First-principles data

## PbSnO3 (R-3), at 10 GPa
vdW-DF2 results
remark: doubtful: it relaxed to a cell whose proportions differ from the given one's by over 8%
volume: 15.3 Å³ per atom
experiment: PbSnO3 (Fd-3m) at ambient pressure: volume = 15.39 Å³/atom (diffraction)

## SnGe2O3 (P21/m)
r²SCAN+rVV10 results
volume: 15.3 Å³ per atom

## Ga3AlN3P (R3m), -1.5% biaxial strain in the (0001) plane
SevenNet-l3i5+D3(BJ) (machine-learned potential) results
volume: 12.6 Å³ per atom

## Mg3CdTi4N8 (P1)
DFT (PBEsol) results
volume: 12.6 Å³ per atom

## Rh2NiAl4 (R-3m), -1.5% biaxial strain in the (0001) plane
hybrid DFT (HSE06) results
volume: 13.8 Å³ per atom

## Sr2SbI (R-3m)
hybrid DFT (HSE06) results
volume: 40.4 Å³ per atom

## Hf5TaAg2 (P-4m2)
DFT (PBEsol) results
volume: 19.4 Å³ per atom

## ZrNiSi3 (Cmmm)
MACE-MPA-0 (machine-learned potential) results
volume: 15.3 Å³ per atom

## C4H5IN2O (P-1), at 8 GPa
r²SCAN+D3(BJ) results
volume: 9.0 Å³ per atom
experiment: C4H5IN2O (P-1) at ambient pressure: volume = 12.42 Å³/atom (296 K, diffraction)

## Co2WSi3 (P-4m2), -0.8% biaxial strain in the (001) plane
PET-OMat-S (machine-learned potential) results
volume: 13.6 Å³ per atom

## Ga4TeSe3 (P63mc), +1% uniaxial strain along [1-100]
DFT (LDA) results
volume: 25.3 Å³ per atom

## chlorine azide (N3Cl) (Cmc21)
HSE06+D3 results
volume: 18.5 Å³ per atom

## AuBiS2 (R-3m)
DFT (PBEsol) results
volume: 20.8 Å³ per atom

## Y3Ni4Pb4 (Immm)
r²SCAN+rVV10 results
volume: 20.4 Å³ per atom

## Mn3Hg3S4Te2 (P3m1)
DFT (r2SCAN) results
volume: 27.0 Å³ per atom

## Hg2Cd3S4Te (R3m), +0.75% biaxial strain in the (10-10) plane
SevenNet-0 (machine-learned potential) results
volume: 28.5 Å³ per atom